Calculated properties

compound & symmetry & system & method & remark & result & measured \\
\hline
TiTaB$_{4}$ & Pmma, no. 51 & superlattice with 2/2 periodicity & DFT-PBEsol & - & DOS within ~0.4 eV of E$_{F}$ 0.235 states/eV per atom; shear modulus (VRH average) 256.7 GPa; VRH Young's modulus 596.5 GPa; VRH Poisson's ratio 0.162; polycrystalline P-wave velocity 8.575 km s⁻¹; transverse wave speed c$_{T}$ in a polycrystalline solid 5.448 km s⁻¹ & - \\
In$_{2}$CuAg & Amm2, no. 38 & - & PET-OMat-S (machine-learned potential) & - & lowest zone-center optical phonon frequency (negative if imaginary) 56.17 1/cm & - \\
Ba2LaAu & P4/mmm & - & PET-MAD-S 1.6 (machine-learned potential) & - & C44 14.93 GPa; VRH Poisson's ratio 0.253; polycrystalline P-wave velocity 2.456 km s⁻¹; transverse wave speed c$_{T}$ in a polycrystalline solid 1.413 km s⁻¹; θ$_{D}$ from the mean sound velocity 136.8 K & - \\
cadmium telluride & - & +2.25% shear, axes [001] and [110] & DFT-r2SCAN & without LO-TO splitting & ω$_{max}$(Γ) 137 1/cm & unstrained CdTe (F-43m): highest zone-centre phonon 141 cm⁻¹ (Raman scattering) \\